formula, symmetry, observed, method, remark, result
CaC₂, I4/mmm, -, B3LYP, -, calculated band gap 3.35 eV
Cu₂CeSi₂, I4/mmm, -, rev-vdW-DF2, in its own antiferromagnetic order, total magnetic moment per atom 0.00 Bohr magnetons per atom
magnetite (Fe₃O₄), Fd-3m, formation enthalpy = -1.6417 eV/atom (298 K), GGA-PBEsol, -, E_form -1.27 eV per atom
FeB-type YPt, Pnma, -, revTPSS, -, lattice parameter along the a axis 6.959 Å; lattice parameter b 4.505 Å; lattice parameter c 5.535 Å
wakefieldite (VYO₄), -, "static permittivity = 11.03 (polycrystal, microwave TE01δ resonator)", r²SCAN, -, ε_s 11.2
LaPO₄, P2₁/c, volume = 12.79 Å³/atom (diffraction), HSE, -, volume per atom 12.8 A^3/atom
C-type La₂O₃, -, volume = 18.62 Å³/atom (diffraction), PBE+D3, -, volume per atom 18.2 A^3/atom
LiYF4, I41/a, "shear modulus = 32 GPa, Young's modulus = 75 GPa, Poisson's ratio = 0.32, C11 = 121 GPa (tetragonal, single crystal, 298 K), C12 = 60.9 GPa (single crystal), C13 = 52.6 GPa (single crystal)", vdW-DF2, -, effective isotropic shear modulus μ 33.7 GPa; tensile modulus (isotropic) 88.6 GPa; Poisson coefficient ν in the isotropic approximation 0.313; C11 118 GPa; C12 50.0 GPa; C13 58.0 GPa
MnWO4, P2/c, "highest zone-centre phonon = 885 cm⁻¹ (wolframite, highest Raman-active mode (Ag); infrared modes not listed, Raman spectroscopy)", revPBE+D3, D3 may have made this false; without LO-TO splitting, highest-frequency Γ mode without LO–TO splitting 796 cm⁻¹
CePO4, P21/c, "b = 7.016 Å (diffraction, on the paper's own axes)", revPBE, -, lattice parameter along the a axis 6.542 Å; lattice parameter b 7.171 Å; lattice parameter c 8.331 Å; beta 125.35 deg
Bi2MnTe4, R-3m, -, GGA-PBE, the highest of several in any direction, ν_LO(Γ) 145 cm⁻¹
potassium blue bronze (Mo₁₀K₃O₃₀), -, volume = 14.08 Å³/atom (diffraction), RPBE, -, volume per atom 16.2 A^3/atom
Ni₃B₂O₆ kotoite, -, -, HSEsol, -, site-resolved spin magnetic moment of Ni 1.71 μB
Gd₅Si₃, P6₃/mcm, volume = 25.19 Å³/atom (diffraction), "MACE-MPA-0 (a learned potential that was trained on PBE), at its own relaxed structure and not DFT's", -, volume per atom 25.4 A^3/atom
Th3P4-type Nd₃Te₄, -, -, rVV10, 4f moments left out, total magnetic moment per atom 0.00 Bohr magnetons per atom
GaCd₂AgS₄, Pmn2₁, "volume = 23.30 Å³/atom (293 K, diffraction)", r2SCAN-L, -, volume per atom 23.7 A^3/atom
BaZnF4, Cmc21, "volume = 14.79 Å³/atom (10 K, diffraction)", r2SCAN0, -, volume per atom 14.7 A^3/atom
chalcopyrite CdGeAs2, I-42d, band gap = 0.53 eV, GGA-PBEsol, -, calculated band gap 0.00 eV
wurtzite ZnS, -, bulk modulus = 76 GPa (single crystal), PBE+D3, -, B_0 76 GPa
orthorhombic Ca₂Ge, -, -, HSE, -, calculated smallest valence-to-conduction band separation at the same k-point 0.76 eV
AlHfAu₂, Fm-3m, -, GGA-PBE, -, volume per atom 18.1 A^3/atom
bütschliite K₂CaC₂O₆, -, "a = 5.38, c = 18.12 Å (X-ray diffraction)", r2SCAN+D4, -, lattice parameter along the a axis 5.372 Å; lattice parameter c 17.880 Å
half-Heusler TiCoSb, F-43m, -, BLYP, -, volume per atom 17.8 A^3/atom
Ba3Bi2TeO9, P-3c1, volume = 16.41 Å³/atom (diffraction), r²SCAN, -, volume per atom 16.5 A^3/atom